Simulation summary

formula; space group; system; theory; remark; result; measured
ordered CaZr₀.₅Ti₀.₅O₃; I4/m; -; PBE; -; "calculated density 4.216 g/cm^3; mean nearest-neighbor separation 2.078 Å; a-axis lattice constant 5.554 Å; c lattice constant 8.050 Å; average distance from the Ca site to its 12 nearest neighbors 2.818 Å"; -
germanium selenide; -; sheet; LDA; -; calculated minimum direct band gap 0.840 eV; -
CdZnCl4; -; sheet, +3% biaxial strain in its plane; r2SCAN; -; CBM depth below vacuum 3.91 eV; -
rhodium; Fm3̄m; at 3 GPa; PET-OMat-S (machine-learned potential); -; volume per atom 13.9 Å³/atom; Rh (Fm-3m) at ambient pressure: volume 13.75 Å³/atom (diffraction)
In2Ga2Se3Te; Cm; -; PBE+D3(BJ); without LO-TO splitting; top zone-centre optical mode 276 1/cm; -
Sc₃Mn₂Si₃; Cmcm; -; PBE; -; total magnetic moment per atom 0.46 μ_B/atom; -
Ge2Sc2S5; -; sheet; PET-MAD-S 1.6 (machine-learned potential); -; ΔEf -1.27 eV/atom; -
In2AlAsSb2; P3m1; -; PBE; -; lowest optical phonon frequency at Γ (imaginary shown as negative) 30.14 1/cm; -
V₂WNb₂C₅; R3̄m; ε_biax = -1% in the (0001) plane; PET-OMAD-S (machine-learned potential); -; volume per atom 9.9 Å³/atom; -
CaCdGeP2; P63mc; -; HSE06; -; calculated minimum direct band gap 0.589 eV; -
LiPdAl₂; Fm3̄m; -; WC; -; lowest optical phonon frequency at Γ (imaginary shown as negative) 194.1 1/cm; -
ordered PbZr₀.₅Hf₀.₅O₃; R3m; under uniaxial strain of -0.8% in the [0001] direction; LDA; -; calculated band gap 2.81 eV; -
ordered In₀.₅Ga₁.₅O₃; Cm; (100)-plane biaxial strain: +3.6%, cell clamped out of plane; PBE; -; "harmonic mean of the directional hole effective masses 5.046 m₀; avg. in-plane stress (+ = tension) 9.295 GPa"; -
anatase titanium dioxide; -; initial structure: C2/c; revPBE; -; total energy with respect to the anatase phase 0.000 meV/atom; -
β-gallium(II) sulfide; P6₃/mmc; -; PBE0@PBE; -; calculated minimum direct band gap 3.226 eV; smallest direct gap 2.92 eV (modulated reflectance at room temperature)
tin diselenide; -; sheet; r2SCAN; -; CBM depth below vacuum 5.19 eV; -